| Compound | Space group | Case | lab value | Functional | Result |
|---|---|---|---|---|---|
| HgSc4As4Se | R3m | -1.5% uniaxial strain along [11-20] | - | DFT-PBEsol | energy relative to the unstrained structure 0.423 meV/atom; stress along the uniaxial loading direction (positive for tension) -0.337 GPa |
| vanadium ruthenium nitride V3RuN | Pm-3m | - | - | DFT-HSE06 | mean atomic volume 11.5 A^3/atom |
| Ag2HgGeSe3Te | Cm | at p = 3 GPa | - | DFT-HSE06 | mean atomic volume 26.3 A^3/atom |
| Ag2HgSiSe3Te | Cm | - | - | DFT-r2SCAN | mean atomic volume 27.1 A^3/atom |
| Nb-Co-Cu compound NbCo2Cu | Fm-3m | - | - | DFT-r2SCAN | calculated density 9.351 g cm⁻³; mean NN distance 2.510 Å; length of lattice vector a 5.798 Å; average Cu-site bond length (8 nearest neighbors) 2.510 Å |
| Ag2InBS4 | I-4 | - | - | DFT-HSE06 | calculated minimum vertical band gap 2.388 eV |
| beta-vanadium pentoxide | P2_1/m | uniaxial strain ε = +1.2% along [100] | - | r²SCAN+D3(BJ) | energy relative to the unstrained structure 0.832 meV/atom; stress along the uniaxial loading direction (positive for tension) 1.912 GPa |
| AlInSi2O7 | C2 | - | - | DFT-r2SCAN | mean atomic volume 10.7 A^3/atom |
| Cs2SeI4 | I4/mmm | (001) in-plane biaxial strain of +1.5% | - | TM | mean atomic volume 50.7 A^3/atom |
| SeO2 | P42/mbc | -1% biaxial strain in the (001) plane | unstrained SeO2 (P42/mbc): volume 14.58 Å³/atom (139 K, diffraction) | MACE-MPA-0+D3(BJ) (machine-learned potential) | mean atomic volume 14.6 A^3/atom |
| Ca-Sc-Ni compound CaSc2Ni3 | P4/mmm | - | - | DFT-HSE06 | mean atomic volume 17.2 A^3/atom |
| calcium rhodium arsenide CaRhAs | P-6m2 | - | - | DFT-r2SCAN | formation energy per atom -0.93 eV/atom |